With HSE06, we obtain for CaLiScIn (space group F-43m) a calculated band gap of 0.00 eV. Calculations on orthorhombic MoRh2Zn (space group Pmmm) with r2SCAN yield a calculated band gap of 0.00 eV. With DD-r2SCANH, we obtain for orthorhombic Li3TaSe2Te2 (space group Cmm2) a calculated band gap of 3.80 eV. With HLE16, we obtain for orthorhombic HgSiS (space group Pmn2_1) a calculated band gap of 0.00 eV. With HSE06, we obtain for orthorhombic GaAl2P3 (space group Imm2) (-2% uniaxial strain along [100]) a calculated band gap of 2.12 eV. With HSE06, we obtain for cubic MgZrIrNi (space group F-43m) a calculated band gap of 0.00 eV. Calculations on tetragonal LiY2AuO2Te2 (space group P-4m2) (+1.6% uniaxial strain along [100]) with evGW0@r2SCAN yield a calculated band gap of 1.55 eV. Calculations on hexagonal MoVTe4 (space group P-6m2) (-3% uniaxial strain along [1-100]) with r2SCAN yield a calculated band gap of 0.23 eV. With HISS, we obtain for rhombohedral Hf2ZrCN (space group R3m) a calculated band gap of 0.00 eV. With TASK, we obtain for rhombohedral ordered In0.2Al0.8Sb0.2As0.8 (space group R3m) a calculated band gap of 1.75 eV. With HSEsol, we obtain for tetragonal ScIr2NiB (space group P4/mmm) a calculated band gap of 0.00 eV. With HSE06, we obtain for rhombohedral Pb3MgSe2Te2 (space group R3m) a calculated band gap of 0.93 eV. Calculations on monoclinic Na2NiZnO4 (space group P2/m) (-2.4% uniaxial strain along [100]) with HISS (remark: doubtful) yield a calculated band gap of 1.89 eV. With HSE06, we obtain for Cs2Rb2BeAsP (space group R3m) (+2.25% biaxial strain in the (0001) plane, other dimensions held) a calculated band gap of 1.31 eV. Measurements on unstrained AlN (2H, P63mc) find a band gap of 6.2 eV (300 K). Calculations on rhombohedral aluminum nitride (space group R3m) (+1.6% uniaxial strain along [0001], other dimensions held) with HSE06 yield a calculated band gap of 5.14 eV. Calculations on rhombohedral LaIrCuZn (space group R3m) (on the lattice of SrIrCuZn) with v2-sregTM yield a calculated band gap of 0.00 eV. With HSE06+D3, we obtain for monoclinic fluorine (space group C2/m) (at 1.5 GPa) a calculated band gap of 5.89 eV. Calculations on rhombohedral ordered In0.8Al0.2Sb (space group R3m) with r2SCAN+rVV10+SOC yield a calculated band gap of 0.18 eV. With HSE06, we obtain for Rb2AgF5 (space group P4/mmm) (remark: doubtful) a calculated band gap of 1.63 eV. Calculations on orthorhombic Sc3Sb2S (space group Immm) with TPSS yield a calculated band gap of 0.00 eV. Calculations on A15 Mo3Sn (space group Pm-3n) with r2SCAN yield a calculated band gap of 0.00 eV. With HSE06, we obtain for hexagonal Zr2NbB6 (space group P6/mmm) a calculated band gap of 0.00 eV. In experiments on unstrained YTaN2O (alloy, Pnma), the band gap is 2.1 eV (diffuse reflectance). Calculations on orthorhombic YTaN2O (space group Pmc2_1) (on the lattice of LaTaN2O) with HSE06 yield a calculated band gap of 2.37 eV. Calculations on tetragonal K5PS (space group P4/mmm) with DD-RSH-CAM yield a calculated band gap of 1.57 eV.